Simulation summary

r2SCAN0 gives A-type Ce<sub>2</sub>O<sub>3</sub> (on the r2SCAN+U structure) a computed lowest direct bandgap of 4.18 eV. Experimentally, it has an optical gap of 2.4 eV (at an unstated temperature, on a single crystal).

revPBE+D3 gives MoNa<sub>2</sub>O<sub>4</sub> (space group Fd-3m) a unit-cell parameter a of 9.119 angstrom. Experimentally, it has a = 9.108 Å (298 K).

G0W0@PBE predicts that Ba<sub>2</sub>GaTe<sub>5</sub>Y (space group Cmc2<sub>1</sub>) (on the r2SCAN+rVV10 structure) has a computed lowest direct bandgap of 1.25 eV. As measured, Ba2GaTe5Y (Cmc21) has a band gap of 1.08 eV (powder, diffuse reflectance).

PBE+D3 gives double perovskite AgBr<sub>6</sub>Cs<sub>2</sub>Tl a unit-cell parameter a of 11.135 angstrom. In the lab, it shows a = 11.08 Å.

B3LYP gives monoclinic CLi<sub>2</sub>O<sub>3</sub> a computed band gap of 7.49 eV. When it is measured, the optical gap is 7.5 eV (roughly, between 7.1 and 7.6 eV by the onset's assumed shape, at 295 K, by reflection electron energy loss spectroscopy).

optB88-vdW gives HoIr (space group Pm-3m) a V/N of 19.7 Å³/atom. In the lab, HoIr (Pm-3m) shows a volume of 19.36 Å³/atom (diffraction).

BEEF-vdW gives NaCaB<sub>5</sub>O<sub>6</sub>(OH)<sub>6</sub>·5H<sub>2</sub>O (space group P-1) a B<sub>0</sub> of 26 GPa.

DFT (PBEsol) gives LiEuPSe4 (space group Ama2) a ΔE<sub>f</sub> of -0.91 eV/atom.

MS2 predicts that Cr<sub>5</sub>Si<sub>3</sub> (space group I4/mcm) has a ΔE<sub>f</sub> of -0.12 eV/atom. When it is measured, the formation enthalpy is -211.4 kJ/mol (298 K).

r2SCAN0 predicts that CaNb2O6 (space group Pbcn) has an optical permittivity ε<sub>opt</sub> of 3.93.

r2SCANh predicts that AlH<sub>3</sub> (space group R-3c) has a computed lowest direct bandgap of 3.80 eV. When it is measured, the optical gap is 3.72 eV (powder, UV-vis diffuse reflectance absorption edge).

MS2 gives B<sub>6</sub>La (space group Pm-3m) a G (polycrystalline average) of 135 GPa, an isotropic Young's modulus of 325 GPa, a ν (polycrystalline) of 0.206, a stiffness matrix element C11 of 503 GPa, a stiffness matrix element C12 of 24.1 GPa and a stiffness matrix element C13 of 24.1 GPa. Experiment gives B6La (Pm-3m) a Young's modulus of 478 GPa (CaB6 type), a Poisson's ratio of 0.2, a C11 of 453.3 GPa (single crystal, 300 K, sound velocity) and a C12 of 18 GPa (single crystal, 200 K, ultrasonic).

DFT (LDA) gives anglesite (O<sub>4</sub>PbS) a V/N of 12.5 Å³/atom.

r2SCAN0 gives B2 CsI a G (polycrystalline average) of 7.31 GPa, an isotropic Young's modulus of 18.2 GPa, a ν (polycrystalline) of 0.243, a stiffness matrix element C11 of 24.0 GPa, a stiffness matrix element C12 of 5.7 GPa and a stiffness matrix element C13 of 5.7 GPa. Measurements on it find a shear modulus of 7.24 GPa (CsCl type, 298 K, Hill average of measured single-crystal constants, ultrasonic pulse), a Young's modulus of 18 GPa (cubic, polycrystal, 293 K), a Poisson's ratio of 0.27 (cubic, 293 K, polycrystalline average calculated from single-crystal elastic data), a C11 of 24.46 GPa (CsCl type, single crystal, 298 K, adiabatic) and a C12 of 6.7 GPa (single crystal, 298 K, adiabatic).

revPBE gives chalcopyrite P<sub>2</sub>SiZn a B<sub>0</sub> of 80 GPa. In the lab, it shows a bulk modulus of 97.5 GPa (powder).

vdW-DF-cx gives phenakite-type BeF<sub>4</sub>Li<sub>2</sub> a unit-cell parameter a of 13.479 angstrom and a cell parameter along the c axis of 9.030 angstrom. When it is measured, a = 13.29, c = 8.91 Å (diffraction).

r2SCANh predicts that C15 LaPt<sub>2</sub> has a V/N of 19.8 Å³/atom. Experiment gives it a volume of 19.58 Å³/atom (diffraction).

PBE0 predicts that BBr<sub>3</sub>O<sub>7</sub>Pb<sub>7</sub> (space group C2/c) has a computed lowest direct bandgap of 3.67 eV.

PBE0 predicts that Gd-211 (BaCuGd<sub>2</sub>O<sub>5</sub>) (remark: in its own antiferromagnetic order) has a total magnetic moment per atom of 0.00 μ_B/atom.

DFT (PBE) gives NU (space group Fm-3m) a unit-cell parameter a of 4.869 angstrom. When it is measured, a = 4.89 Å.

DFT (PBE) predicts that Pd2Ga (space group Pnma) has a unit-cell parameter a of 5.581 angstrom, a lattice parameter b of 4.103 angstrom and a cell parameter along the c axis of 7.883 angstrom. Experiment gives it a = 5.493, b = 4.064, c = 7.814 Å (diffraction, on the paper's own axes).

hybrid DFT (HSE06) predicts that HLi (space group Fm-3m) (on the r2SCAN structure) has a computed band gap of 3.95 eV.

r2SCAN+D3 predicts that Cu<sub>2</sub>Sc (space group I4/mmm) has a V/N of 14.5 Å³/atom.

PBE0 predicts that orthorhombic MnO<sub>3</sub>Tb has a static k value of 17.4. In the lab, MnO3Tb (Pnma) shows a static permittivity of 17.66 (single crystal, along b, 300 K, infrared reflectivity).